DFT results

YOs4P12 (Im-3) by PBEsol → mass per unit volume 7.788 g/cm3, mean nearest-neighbor separation 2.357 Å, lattice parameter a 8.046 Å, average nearest-neighbor distance at the 20-coordinate Y site 3.247 Å [experiment: a = 8.062 Å (filled skutterudite)]
TiWO5 (I4mm) by PBE → mass per unit volume 4.176 g/cm3, mean nearest-neighbor separation 1.856 Å, lattice parameter a 5.169 Å, unit-cell parameter c 9.279 Å, average nearest-neighbor distance at the 5-coordinate Ti site 1.901 Å
VGeO4 (I41md) by PBEsol → mass per unit volume 5.408 g/cm3, mean nearest-neighbor separation 1.895 Å, lattice parameter a 6.262 Å, unit-cell parameter c 5.874 Å, average nearest-neighbor distance at the 6-coordinate Ge site 1.902 Å
NbTi₃Si₈ (Pmm2) by PBEsol → mass per unit volume 4.531 g/cm3, mean nearest-neighbor separation 2.496 Å, lattice parameter a 3.520 Å, cell length b 3.572 Å, unit-cell parameter c 13.44 Å, average nearest-neighbor distance at the 10-coordinate Nb site 2.698 Å
La₃Si₂N₃O₄ (Immm) by PBE → mass per unit volume 6.628 g/cm3, mean nearest-neighbor separation 2.104 Å, lattice parameter a 3.641 Å, cell length b 3.727 Å, unit-cell parameter c 21.37 Å, average nearest-neighbor distance at the 6-coordinate Si site 1.967 Å
Pb₂ZnSe₃ (P3̄m1) by PBE → mass per unit volume 7.574 g/cm3, mean nearest-neighbor separation 2.919 Å, lattice parameter a 4.178 Å, unit-cell parameter c 10.39 Å, average nearest-neighbor distance at the 6-coordinate Zn site 2.779 Å
Mn₃PdFe₃ (R3) by PBEsol (remark: doubtful) → mass per unit volume 9.629 g/cm3, mean nearest-neighbor separation 2.354 Å, lattice parameter a 6.541 Å, unit-cell parameter c 6.127 Å, average nearest-neighbor distance at the 12-coordinate Mn site 2.476 Å
FeVAs2 (P-3m1) by PBEsol → mass per unit volume 7.442 g/cm3, mean nearest-neighbor separation 2.408 Å, lattice parameter a 3.328 Å, unit-cell parameter c 5.968 Å, average nearest-neighbor distance at the 6-coordinate Fe site 2.382 Å
hexagonal zinc sulfide, started as wurtzite by PBE → mass per unit volume 4.008 g/cm3, mean nearest-neighbor separation 2.357 Å, lattice parameter a 3.845 Å, unit-cell parameter c 6.306 Å, shortest interatomic distance involving Zn 2.357 Å [experiment: density 4.09 g/cm³ (wurtzite 2H, X-ray density), a = 3.814, c = 6.258 Å (wurtzite, 298 K)]
W₂SeTe₃ (P3̄m1) by rVV10 → mass per unit volume 9.096 g/cm3, mean nearest-neighbor separation 2.708 Å, lattice parameter a 3.534 Å, unit-cell parameter c 28.01 Å
silicon carbide (P2₁) by PBEsol → mass per unit volume 3.212 g/cm3, mean nearest-neighbor separation 1.722 Å, lattice parameter a 4.501 Å, cell length b 5.815 Å, unit-cell parameter c 4.752 Å, lattice angle β of the conventional cell 90.52 degrees [experiment: SiC (2H, P63mc): density 3.214 g/cm³]
TaNbC2 (Pmma) by PBEsol → mass per unit volume 11.29 g/cm3, mean nearest-neighbor separation 2.221 Å, lattice parameter a 5.314 Å, cell length b 3.086 Å, unit-cell parameter c 5.345 Å, average nearest-neighbor distance at the 6-coordinate C site 2.222 Å
titanium dioxide-II (Pbcn) by r²SCAN → mass per unit volume 4.307 g/cm3, mean nearest-neighbor separation 1.881 Å, lattice parameter a 4.549 Å, cell length b 5.515 Å, unit-cell parameter c 4.910 Å, average nearest-neighbor distance at the 6-coordinate Ti site 1.973 Å [experiment: density 4.39 g/cm³ (srilankite), a = 4.531, b = 5.501, c = 4.906 Å (powder, on the paper's own axes)]
PbZrO3 (I4/m) by PBEsol → mass per unit volume 6.798 g/cm3, mean nearest-neighbor separation 2.023 Å, lattice parameter a 13.07 Å, unit-cell parameter c 3.962 Å, average nearest-neighbor distance at the 4-coordinate Zr site 2.010 Å [experiment: PbZrO3 (Pbam): density 8.3 g/cm³]
A15 vanadium-gallium, -1% biaxial strain in the (001) plane by PBE → mass per unit volume 6.790 g/cm3, mean nearest-neighbor separation 2.430 Å, shortest bond length from Ga to its first coordination sphere 2.661 Å, longest Ga–X distance (X = first-shell neighbor) 2.686 Å, strain perpendicular to the (001) plane 1.264 % [experiment: unstrained V3Ga (Pm-3n): density 6.64 g/cm³ (x-ray lattice parameters)]
Fe5Ni (P-6m2) by PBEsol → mass per unit volume 9.363 g/cm3, mean nearest-neighbor separation 2.379 Å, lattice parameter a 2.433 Å, unit-cell parameter c 11.69 Å, average nearest-neighbor distance at the 12-coordinate Fe site 2.412 Å
TiMoRu₂ (P4/mmm) by PBEsol → mass per unit volume 10.09 g/cm3, mean nearest-neighbor separation 2.617 Å, lattice parameter a 2.958 Å, unit-cell parameter c 6.513 Å, average nearest-neighbor distance at the 14-coordinate Mo site 2.865 Å
ReVS₂Se₂ (P6̄m2) by PBE+D3(BJ) → mass per unit volume 6.985 g/cm3, mean nearest-neighbor separation 2.430 Å, lattice parameter a 3.254 Å, unit-cell parameter c 11.90 Å, average nearest-neighbor distance at the 6-coordinate Re site 2.393 Å
SrBi₂TiO₆ (R32) by r²SCAN → mass per unit volume 6.588 g/cm3, mean nearest-neighbor separation 2.062 Å, lattice parameter a 6.041 Å, unit-cell parameter c 15.54 Å, average nearest-neighbor distance at the 6-coordinate Bi site 2.376 Å
TaNb₃Se₈ (P2/m) by PBEsol → mass per unit volume 7.107 g/cm3, mean nearest-neighbor separation 2.547 Å, lattice parameter a 5.749 Å, cell length b 3.398 Å, unit-cell parameter c 13.05 Å, lattice angle β of the conventional cell 90.02 degrees
Ge₂BiSbSe₅ (Cm) by PBEsol → mass per unit volume 6.248 g/cm3, mean nearest-neighbor separation 2.673 Å, lattice parameter a 12.67 Å, cell length b 5.683 Å, unit-cell parameter c 8.944 Å, lattice angle β of the conventional cell 134.0 degrees
Cd2Al (I4/mmm) by PBE → mass per unit volume 6.666 g/cm3, mean nearest-neighbor separation 3.046 Å, lattice parameter a 3.096 Å, unit-cell parameter c 13.09 Å, average nearest-neighbor distance at the 13-coordinate Cd site 3.195 Å
Y₂MnFePb₂ (P4̄m2) by PBEsol → mass per unit volume 8.641 g/cm3, mean nearest-neighbor separation 2.889 Å, lattice parameter a 4.325 Å, unit-cell parameter c 7.224 Å, average nearest-neighbor distance at the 12-coordinate Fe site 2.989 Å
BaNiWSnO6 (F-43m) by PBEsol → mass per unit volume 7.870 g/cm3, mean nearest-neighbor separation 2.117 Å, lattice parameter a 7.946 Å, average nearest-neighbor distance at the 6-coordinate Ni site 2.044 Å